Compound; Symmetry; System; Method; Remark; Result; observed
ordered Hf0.8Ti0.2C; Immm, #71; (100) biaxial strain, ε = +1.6%; DFT-LDA; -; electronic DOS in a window of about ±0.2 eV centered on the Fermi energy 0.152 states/eV per atom; -
Nb3AsP2; Cm; +2% biaxial strain in the (010) plane; DFT (r2SCAN); -; "E_strained − E_unstrained 11.17 meV atom⁻¹; half-trace of the in-plane stress tensor (compression negative) 5.535 GPa"; -
InC; P63mc, #186; -; DFT (r2SCAN); -; lowest zone-centre optic mode frequency (negative when imaginary) 78.57 cm⁻¹; -
cadmium hafnate; C2/m, #12; -; DFT (PBEsol); -; conduction-band effective mass 0.40 m_e; -
L12 PtPd3; -; -; DFT (r2SCAN); -; average volume per atom 15 Å3/atom; -
NbZrC; P3m1; -; DFT (PBEsol); doubtful: it includes the strain energy of another functional's geometry; formation energy per atom -0.6 eV per atom; -
cubic SrTiO3; Pm-3m; +1% biaxial strain in the (001) plane; SevenNet-l3i5+D3(BJ) (machine-learned potential); -; average volume per atom 12 Å3/atom; unstrained SrTiO3 (Pm-3m): volume = 11.91 Å³/atom (diffraction)
Ge3SiO8; Cmmm; -; DFT (r2SCAN); -; E − E(Immm ordering) -2.914 meV atom⁻¹; -
CsRbSr2I6; P4/mmm; at 2 GPa; DFT (PBEsol); doubtful; harmonic average of the effective mass of holes over crystal directions 1.052 m_e; -
ZrTiGe2Si2; P2; +1% biaxial strain in the (001) plane, other dimensions held; DFT (r2SCAN); -; "electronic DOS in a window of about ±0.4 eV centered on the Fermi energy 0.351 states/eV per atom; E_strained − E_unstrained 2.618 meV atom⁻¹; half-trace of the in-plane stress tensor (compression negative) 2.726 GPa"; -
GaAl3O6; R-3; -; DFT (PBEsol); -; "G_VRH 111.2 GPa; E_VRH 278.5 GPa; elastic modulus C11 425.8 GPa; elastic modulus C12 120.8 GPa; elastic modulus C13 77.93 GPa"; -
beta-chromium orthophosphate; Cmcm, #63; -; DFT (r2SCAN); not the ground state; calculated energy band gap 1.7 eV; -
PbTi2HfS6; P4/mmm, #123; -; SevenNet-0 (machine-learned potential); doubtful: it relaxed to a cell whose proportions differ from the given one's by over 8%; bulk modulus 81 GPa; -
Lu5Co19B6; P6/mmm, #191; -; DFT (PBE); -; magnetization M 0.5 Bohr magnetons per atom; -
WNbSTe3; -; sheet; DFT (PBEsol); doubtful; work function 4.8 eV; -
ordered In0.5Al0.5N; P3m1, #156; -; HSEsol; -; calculated energy band gap 2.0 eV; In0.5Al0.5N (alloy, wurtzite, P63mc): optical gap = 2.56 eV (film, sputtered on sapphire, degenerate n-type 10^20-10^21 cm-3, Burstein-Moss shifted)
YAlN2; I41/amd, #141; -; PET-OMat-S (machine-learned potential); -; formation energy per atom -1.3 eV per atom; -
HfW2CrN2; P4mm, #99; -; DFT (PBE); doubtful: it includes the strain energy of another functional's geometry; formation energy per atom -0.6 eV per atom; -
RuNiGeSi; Pm, #6; (001) biaxial strain, ε = -2%; DFT (PBE); -; "longest Si bond length in the first coordination shell 2.670 angstrom; ε_zz (z normal to the (001) plane) 1.822 %"; -
MgMnTe2; P3m1, #156; -; rSCAN; not the ground state; largest single-site spin moment (m_max) 4.409 Bohr magnetons; -
WMoTe4; P-6m2; -; optB88-vdW; -; formation energy per atom -0.1 eV per atom; -
Zn7S4Se3; R3m, #160; -; DFT (PBEsol); -; average volume per atom 21 Å3/atom; -
spinel MnIn2O4; -; (001) biaxial strain, ε = -0.75%; DFT (PBE); -; calculated lowest direct bandgap 0.193 eV; -
ZnBi2SnO6; Cm; -; r2SCAN+rVV10; doubtful: it includes the strain energy of another functional's geometry; formation energy per atom -1.5 eV per atom; -